| compound | symmetry | system | theory | remark | result | expt. |
|---|---|---|---|---|---|---|
| triclinic NaSe | P-1 | at the lattice parameters of NaS | TASK | - | computed minimum direct energy gap 1.977 eV | - |
| monoclinic Be2Sn2P3As | C2 | +2.4% equibiaxial strain in (001) | r²SCAN | doubtful | static relative permittivity 12.4 | - |
| cubic NbOsBi | F-43m | at the lattice parameters of NbOsSb | PET-OMat-S (machine-learned potential) | - | minimum optical phonon frequency ω_min at the Γ point (imaginary modes negative) 172.4 cm^-1 | - |
| LaCuGaAl2 | Imm2 | - | LDA | - | average DOS within approximately ±0.2 eV of the Fermi level 0.288 states/eV per atom | - |
| Ti2VMoN4 | P-6m2 | - | PBEsol | - | average DOS within approximately ±0.2 eV of the Fermi level 0.549 states/eV per atom; Voigt–Reuss–Hill shear modulus 219.7 GPa; Hill-averaged Young's modulus 537.5 GPa; elastic stiffness c11 569.5 GPa; elastic stiffness c12 186.6 GPa; elastic stiffness c13 164.3 GPa | - |
| rocksalt AlN | - | -1.5% equibiaxial strain in (111) | N12 | - | volume 7.8 Å^3/atom | unstrained AlN (P63mc): volume = 10.43 Å³/atom (diffraction) |
| trigonal NaRhS2 | P-3m1 | - | TASK | - | computed band gap 1.51 eV | - |
| CuNCO | Cmcm | - | LDA | - | B_0 37 GPa | - |
| YLaO3 | R32 | - | PET-OMat-S (machine-learned potential) | - | average κ_L at 300 K 4.756 W/mK; lattice thermal conductivity perpendicular to the c axis at 300 K 5.138 W/mK; κ_ph ∥ c at 300 K 3.990 W/mK; average lattice thermal conductivity of the isotopically pure crystal at 300 K 4.756 W/mK | - |
| cubic TiRe2Mo | Fm-3m | - | PBEsol | - | average DOS within approximately ±0.2 eV of the Fermi level 0.401 states/eV per atom; ⟨v_F⟩ 4.187 10⁵ m/s; direction-averaged Drude plasma frequency 4.148 eV; orientation-averaged ρλ product 16.82 10⁻¹⁶ Ω m² | - |
| ScZrRuCo | P4mm | +1.2% biaxial strain in the (100) plane | PBEsol | - | computed band gap 0.00 eV | - |
| orthorhombic Ta3Mo | Immm | - | HSE06 | - | heat of formation -0.13 eV per atom | - |